First-principles data

r²SCAN run on NaAs [#19] finished: volume = 24.1 Å³ per atom
HSE run on Mg2ZnO3 [#164] finished: volume = 9.4 Å³ per atom
r²SCAN run on Tm3CoSi2 [#62] finished: volume = 20.5 Å³ per atom
r²SCAN+D4 run on Nb2Te [#129] finished: volume = 21.8 Å³ per atom
r²SCAN run on Tc2CoSn3 [#65] finished: volume = 19.3 Å³ per atom
r²SCAN run on Ca4Ta2O9 [P-3c1] finished: volume = 13.4 Å³ per atom
r²SCAN run on CaCu2Au4 [#139] finished: volume = 17.6 Å³ per atom
r²SCAN+rVV10 run on K2P2S6 [#71] finished: volume = 25.2 Å³ per atom
r²SCAN+rVV10 run on chalcopyrite CuBS2 finished: volume = 13.9 Å³ per atom
r²SCAN+rVV10 run on HgIn4Te2Se [#10] finished: volume = 27.6 Å³ per atom
r²SCAN run on Sr2HgN [#63] finished: volume = 25.3 Å³ per atom
r²SCAN run on ceria (CeO2) finished: volume = 13.4 Å³ per atom; vs measured: volume 13.19 Å³/atom (295 K, diffraction)
r²SCAN+rVV10 run on Ba8Bi4O3 [#5] finished: volume = 35.3 Å³ per atom
r²SCAN run on BaLa2PtO5 [#127] finished: volume = 15.8 Å³ per atom; vs measured: volume 15.73 Å³/atom (diffraction)
r²SCAN run on rhombohedral Y2Fe17 [#166] finished: volume = 13.8 Å³ per atom
r²SCAN run on Y3Pd2 [R-3] finished: volume = 24.5 Å³ per atom